| formula | symmetry | system | experiment | theory | volume [Å³ per atom] |
|---|---|---|---|---|---|
| OZn | Immm | - | OZn (P63mc): volume 11.80 Å³/atom (diffraction) | r2SCAN | 11 |
| Al$_{2}$InO$_{6}$Sc | R3 | - | - | r2SCAN | 10 |
| Ag$_{3}$Ga$_{4}$Mg$_{8}$Se$_{16}$Tl | Imm2 | - | - | HSEsol | 26 |
| Si$_{2}$Y$_{3}$ | Cmmm | - | - | r2SCAN | 25 |
| HgO$_{42}$P$_{12}$Tl$_{23}$ | P3 | - | - | r2SCAN | 17 |
| Au$_{17}$BC$_{18}$Zr$_{36}$ | P$\bar{6}$m2 | - | - | r2SCAN | 17 |
| BeO$_{4}$Zn$_{3}$ | P$\bar{4}$3m | NSP calculation | - | r2SCAN+rVV10 | 10 |
| La$_{2}$Mo$_{2}$O$_{9}$ | P$\bar{1}$ | - | - | r2SCAN+U | 13 |
| HoTe$_{2}$ | Pnnm | - | - | r2SCAN | 35 |
| Al$_{2}$MoTi | P4/mmm | - | - | r2SCAN | 15 |
| BiCuO$_{8}$W$_{2}$ | P2/c | - | BiCuO8W2 (P1): volume 13.12 Å³/atom (diffraction) | HSEsol | 13 |
| NbO$_{5}$P | Cmc2$_{1}$ | - | NbO5P (P4/n): volume 11.97 Å³/atom (298 K, diffraction) | r2SCAN | 15 |
| Cu$_{3}$Sn | P6$_{3}$/mmc | - | Cu3Sn (Cmcm): volume 14.29 Å³/atom (293 K, diffraction) | r2SCAN | 14 |
| ordered Mg$_{0.25}$Zn$_{1.75}$ScTi$_{2}$TaO$_{10}$ | P2 | - | - | r2SCAN | 12 |
| Be$_{4}$O$_{5}$Zn | Cmc2$_{1}$ | - | - | r2SCAN | 8 |
| MgMoN$_{2}$ | R$\bar{3}$m | - | MgMoN2 (P63/mmc): volume 9.68 Å³/atom (298 K, diffraction) | r2SCAN | 10 |
| ordered Hg$_{0.2}$Cd$_{0.8}$Se | P3m1 | - | - | r2SCAN+rVV10 | 29 |
| Ag$_{15}$Li$_{5}$Po$_{3}$ | P$\bar{3}$ | - | - | r2SCAN | 21 |
| BiF$_{8}$In | Cmmm | - | - | HSE06+D3 | 14 |
| Ba$_{9}$Hg$_{2}$Te$_{9}$ | I4/mmm | - | - | r2SCAN+rVV10 | 41 |
| Ac$_{2}$KTe$_{3}$ | P6$_{3}$/mmc | - | - | r2SCAN+rVV10 | 40 |
| AcHfN2 | R-3m | - | - | r2SCAN | 15 |
| MgO$_{7}$S$_{2}$ | Pa$\bar{3}$ | - | - | r2SCAN | 14 |
| Ag$_{4}$Co$_{3}$ReTe$_{16}$ | P$\bar{1}$ | - | - | r2SCAN+rVV10 | 24 |
| N$_{4}$Sc$_{4}$Zr | C2/m | - | - | r2SCAN | 13 |
| ordered Y$_{2}$Mg$_{0.25}$Cd$_{0.75}$Se$_{4}$ | P$\bar{4}$m2 | - | - | r2SCAN+rVV10 | 28 |
| O$_{6}$TeW | P2/c | - | - | r2SCAN+U | 12 |
| Bi$_{2}$C$_{3}$Ti$_{4}$ | P$\bar{3}$m1 | - | - | r2SCAN | 16 |
| CeNiZn | P$\bar{6}$2m | - | - | r2SCAN | 18 |
| Nb$_{2}$Pt$_{3}$S$_{8}$ | Pbam | - | - | r2SCAN+rVV10 | 20 |
| HfS$_{4}$Sn | P2/m | - | - | r2SCAN+rVV10 | 23 |
| Bi$_{10}$Hg$_{4}$Pd$_{4}$Pt$_{9}$ | P$\bar{1}$ | - | - | r2SCAN+rVV10 | 22 |